Calculated properties

| crystal | space group | system | method | remark | result | measured |
|---|---|---|---|---|---|---|
| ZrSnSe₄ | - | sheet | DFT (PBEsol) | - | mean distance to the nearest neighbour 2.685 Å; height between the outermost atoms 3.198 Å; lattice constant a 3.716 Å; lattice constant b 6.686 Å; mean distance from the Se site to its 3 nearest neighbours 2.705 Å | - |
| CuInW2O8 | P2 | - | DFT (PBE) | - | elastic Debye temperature 348.2 K | - |
| wurtzite InN | - | - | DFT (PBEsol) | doubtful | elastic constant C44 46.04 GPa; Poisson's ratio (Hill average) 0.330; Vickers hardness (empirical estimate) 7.809 GPa; longitudinal speed of sound in a polycrystal 5.437 km/s; transverse speed of sound in a polycrystal 2.737 km/s; elastic Debye temperature 366.6 K | nanoindentation hardness = 8.8 GPa (295 K, nanoindentation on the basal faces), Debye temperature = 660 K (calorimetric, fit over narrow temperature range, heat capacity Debye fit); InN (P63mc): C44 = 55 GPa (film, grazing-incidence inelastic x-ray scattering) |
| Mn₄N | Pm3̄m, no. 221 | - | WC | doubtful | magnetic moment 0.32 μB per atom | saturation moment per atom = 0.24 μB |